Calculated properties

At the GGA-PBEsol level, TiNb2Mo (F-43m) shows an elastic Debye temperature of 270.9 K. When TiNb2Mo (alloy, Im-3m) is measured, the Debye temperature is 322 K (calorimetric, T^3 term of low-temperature heat capacity).
At the r2SCAN meta-GGA level, Mg2In2O5 (R3m) (+1.5% uniaxial deformation along [0001]) shows a lattice constant a of 3.438 Å, a lattice constant c of 34.37 Å, a density of 5.073 g/cm³, a mean distance to the nearest neighbour of 2.024 Å, a shortest distance from Mg to its first shell of neighbours of 1.971 Å and a longest distance from Mg to its first shell of neighbours of 2.059 Å.
According to GGA-PBEsol, AsNO (Cc) has a volume of 15.2 Å³/atom.
At the revTPSS level, PbZn3O4 (P-4m2) shows a volume of 13.8 Å³/atom.
According to PET-MAD-S 1.6 (machine-learned potential), Sr4PoS3 (Pm-3m) has a volume of 30.7 Å³/atom.
According to PET-MAD-S 1.6 (machine-learned potential), pyrite-type SnO2 (Pa-3) (remark: without LO-TO splitting) has a top optical phonon of 662 cm-1. In the lab, SnO2 (rutile, P42/mnm) shows a highest zone-centre phonon of 776 cm⁻¹ (B2g Raman).
According to GGA-PBEsol, Mg3Zn2S4Te (P1) has an energy of formation of -1.04 eV/atom.
According to r2SCAN meta-GGA, Ca3CuAl3Si2 (P-62m) has a phonon-limited resistivity at 300 K of 47.2 μΩ cm.
At the rev-vdW-DF2 level, LuZrGe4 (Pm) (remark: doubtful: it includes the strain energy of another functional's geometry) shows an energy of formation of -0.63 eV/atom.
At the r2SCAN+D3(BJ) level, Sc3VO4Cl4 (Fmm2) (remark: doubtful) shows a mean electron mass of 4.37 m_e.
At the AK13 level, beta-Al2TiO5 (Cmcm) shows a theoretical band gap of 3.35 eV.
According to RPA@r2SCAN, MgAl3O (Pm-3m) has an energy of formation of -0.33 eV/atom.
At the GGA-PBEsol level, ZnSnF6 (R-3) (+3% biaxial (0001) strain at constant perpendicular cell length) shows a static permittivity of 6.2.
According to PBE0-1/3, SrPb2S3 (P-3m1) (in the unit cell of SrPb2Se3) has a theoretical smallest direct gap of 2.873 eV.
According to r2SCAN meta-GGA, TiMoGe2Si2 (C2) has a density of 6.543 g/cm³, a mean distance to the nearest neighbour of 2.540 Å, a lattice constant a of 4.765 Å, a lattice constant b of 8.538 Å, a lattice constant c of 4.916 Å and a β of the conventional cell of 118.8 °.
At the GGA-PBEsol level, InAl5PAs5 (Pmm2) (pressure: 4 GPa) shows a lowest optical phonon at the zone centre (negative if imaginary) of 47.99 cm⁻¹, a mean lattice thermal conductivity at 300 K of 20.87 W/(m K) and a mean lattice thermal conductivity at 300 K with a single isotope of each element of 20.89 W/(m K).